Calculated properties

| compound | space group | system | method | remark | result | experimental value |
|---|---|---|---|---|---|---|
| ordered Mg₀.₂Hg₀.₂Zn₀.₆Se | R3m, rhombohedral | - | PBEsol+D3 | - | electron effective mass m* 0.07 m₀ | - |
| chalcopyrite GaCuSe₂ | I4̄2d, tetragonal | +1.6% uniaxial strain parallel to [100] | r2SCAN | - | min. optical phonon freq. at Γ (imag. as negative) 64.90 cm⁻¹ | - |
| Nb4Cr | R-3m | - | PBEsol | - | min. optical phonon freq. at Γ (imag. as negative) 167.6 cm⁻¹ | - |
| ZnBaBO₃F | P6̄, hexagonal | - | SevenNet-l3i5 (machine-learned potential) | - | mean atomic volume 14.2 Å³/atom | volume 13.59 Å³/atom (diffraction) |
| AlB₄N₅ | R3m, rhombohedral | - | LAK | doubtful: it includes the strain energy of another functional's geometry | formation enthalpy -1.09 eV atom⁻¹ | - |
| Au₆VTa | Cmmm, orthorhombic | - | r2SCAN | - | min. optical phonon freq. at Γ (imag. as negative) 46.91 cm⁻¹ | - |
| MnPt | Pm3̄m, cubic | - | r²SCAN+SOC | not the ground state | net magnetization 2.31 Bohr magnetons per atom | - |
| SrBa3S4 | P4/mmm | - | PBEsol | - | min. optical phonon freq. at Γ (imag. as negative) 46.21 cm⁻¹; orientationally averaged electronic relative permittivity ε_r,∞ 4.974; direction-averaged n(0) 2.230; double refraction (n_e − n_o) -0.001 | - |